EuRhO3 (europium rhodium oxide) (Pnma, no. 62) by DFT-PBE => average volume per atom 12.2 Å3/atom [experiment: volume 11.71 Å³/atom (294 K, diffraction)]